Computed values

1. Sr2OF2 (Cmmm): PBEsol volume per atom 17 Å^3/atom
2. SnGeO4 (F-43m): rigid-ion Morse (force field) volume per atom 25 Å^3/atom
3. Fe2OS (R-3m): vdW-DF (remark: not the ground state) volume per atom 13 Å^3/atom
4. D022 MoAl3: PET-OMAD-S (machine-learned potential) volume per atom 15 Å^3/atom [observed: MoAl3 (Cm): volume 15.11 Å³/atom (diffraction)]
5. ScGaO3 (R3c): SevenNet-0 (machine-learned potential) volume per atom 11 Å^3/atom
6. SrTiO3 (Pm-3m), at 20 GPa: LDA volume per atom 11 Å^3/atom [observed: SrTiO3 (Pm-3m) at ambient pressure: volume 11.85 Å³/atom (diffraction)]
7. Pb2Ti2P3Cl3 (P-6m2), at 1.5 GPa: PBE volume per atom 21 Å^3/atom
8. Ba2Zn3O5 (Immm), at 4 GPa: PBE volume per atom 14 Å^3/atom
9. β-LiAl (Fd-3m), at 7.5 GPa: LDA volume per atom 14 Å^3/atom
10. La7Mn2Al (P4/mbm): PBE volume per atom 31 Å^3/atom
11. AlB2N2P (Cm): revPBE+D3(BJ) volume per atom 11 Å^3/atom
12. BiSb3Se2Te4 (Pm): PET-OMat-S+D3(BJ) (machine-learned potential) volume per atom 31 Å^3/atom
13. Nb2MoRu9 (P4/mmm): r2SCAN volume per atom 14 Å^3/atom
14. In3Ga2AlN6 (Cm): GFN1-xTB (tight binding) volume per atom 15 Å^3/atom
15. TiSiO4 (Cmmm): PBE volume per atom 9 Å^3/atom
16. ZnWO3 (R-3c): PBEsol volume per atom 11 Å^3/atom
17. La2Si2O7 (Fd-3m), -2.4% axial strain in the [001] direction: MACE-MPA-0+D3(BJ) (machine-learned potential) volume per atom 11 Å^3/atom [observed: unstrained La2Si2O7 (P-1): volume 13.17 Å³/atom (diffraction)]
18. FeCo3 (P4/mmm), (100) biaxial strain, ε = +1%: PET-OMat-S (machine-learned potential) volume per atom 11 Å^3/atom
19. Sn3CGe2 (Cm): PBEsol volume per atom 24 Å^3/atom
20. CaLaTa2O6 (Fm-3m): PBE volume per atom 13 Å^3/atom
21. Zr2Mo5CrN8 (P2/m), at 9 GPa: r2SCAN volume per atom 10 Å^3/atom
22. Ga2AlPAs2 (P3m1), +2.4% uniaxial strain along [0001]: PBE volume per atom 23 Å^3/atom
23. K3RbSeO4 (R3m): PBE volume per atom 24 Å^3/atom
24. Li3In2 (P-3m1): PBE volume per atom 21 Å^3/atom [observed: Li3In2 (R-3m): volume 19.18 Å³/atom (diffraction)]